DFT results

MnRu3Ga4 (P4/mmm), on the lattice of MnFe3Ga4 by PBEsol -> incompressibility 328 GPa
Zr₃SnSe₆Te₂ (P3m1, #156), at 4.5 GPa by vdW-DF-cx -> near-Fermi-level density of states (DOS, window half-width ≈ 0.4 eV) 0.256 states/eV per atom
Cu₃GeO₄ (I-42m, #121) by HSE06 -> magnetic moment 0.1 μB per atom
B8 BaO, at 12 GPa by PET-OMAD-S (machine-learned potential) -> atomic volume 18 Å³/atom
GaPtTiLi (P-43m, #215) by r2SCAN -> mass density 9.150 g/cm^3, mean nearest-neighbour (NN) spacing 2.602 angstrom, lattice parameter a 6.145 angstrom
Lu3NiGa2Zn3 (P-62m) by PET-OMat-S (machine-learned potential) (remark: without LO-TO splitting) -> highest-frequency Γ mode without LO–TO splitting 194 cm-1
AgPd₄Mo (Pmmm, #47) by SCAN -> near-Fermi-level density of states (DOS, window half-width ≈ 0.2 eV) 0.556 states/eV per atom
Co₂Rh (Fd-3m, #227) by PBEsol+SOC -> magnetic moment 1.5 μB per atom
CdFe₂Ti (P4/mmm, #123) by r2SCAN (remark: doubtful: it relaxed to a cell whose proportions differ from the given one's by over 8%) -> Voigt-Reuss-Hill Poisson ratio ν_VRH 0.324, polycrystalline longitudinal sound velocity 4.744 km/s, transverse elastic wave velocity in the polycrystal 2.419 km/s, θD from the mean sound velocity 326.5 K
C₁₂H₁₂Cl₄N₂Pt (P-1, #2) by HSE06+D3(BJ) (remark: doubtful) -> direction-averaged hole mass mh (harmonic mean) 2.284 mₑ
AlFeMnMo (F-43m, #216) by WC -> computed band-gap energy 0.0 eV
Pt₄CoMn₃ (C2/m, #12) by PBEsol (remark: not the ground state) -> magnetic moment 1.7 μB per atom
RhCo3Al4 (P4/mmm) by MACE-MPA-0 (machine-learned potential) -> incompressibility 192 GPa
MoTiW₂Te₈ (P3m1, #156), -1.6% uniaxial strain along [1-100] by rev-vdW-DF2 -> near-Fermi-level density of states (DOS, window half-width ≈ 0.4 eV) 0.343 states/eV per atom, E_strain 1.666 meV per atom, uniaxial tensile stress (negative in compression) -1.326 GPa
BaPtGe3 (I4mm) by MACE-MPA-0 (machine-learned potential) -> atomic volume 22 Å³/atom [measured: volume = 21.31 Å³/atom (293 K, diffraction)]
NiCoPt₆Fe₄ (P4/mmm, #123), at 4 GPa by PBEsol -> lattice parameter a 2.665 angstrom, cell length c 44.02 angstrom, mass density 16.06 g/cm^3, mean nearest-neighbour (NN) spacing 2.623 angstrom, minimum first-shell coordination distance d_min of Ni 2.612 angstrom, longest Ni–neighbour distance in the first coordination sphere 2.665 angstrom
stannite Cu2ZnSiTe4 (I-42m), +1.5% uniaxial strain along [110] by HSE06 -> atomic volume 27 Å³/atom
Ruddlesden-Popper ZrBa₂O₄ (I4/mmm, #139) by r2SCAN -> computed band-gap energy 3.6 eV
Al₂Cu₂IrMo (Fmm2, #42) by HSE06 -> computed band-gap energy 0.0 eV
TiP₂O₆F₂ (P-3, #147), at 0.5 GPa by SevenNet-0+D3(BJ) (machine-learned potential) -> atomic volume 13 Å³/atom
Ce₂S₂Te (P-3m1, #164), on the lattice of Lu2S2Te by mTASK -> magnetic moment 0.4 μB per atom
Co₄V₃TaGe₄ (P-1, #2) by HSE12 (remark: doubtful: it includes the strain energy of another functional's geometry) -> ΔE vs. Pm order 3.259 meV per atom
Cu₇Al (P2/m, #10) by SevenNet-0 (machine-learned potential) -> atomic volume 12 Å³/atom
GaAlIn₂Se₆ (P1, #1) by PBEsol -> atomic volume 27 Å³/atom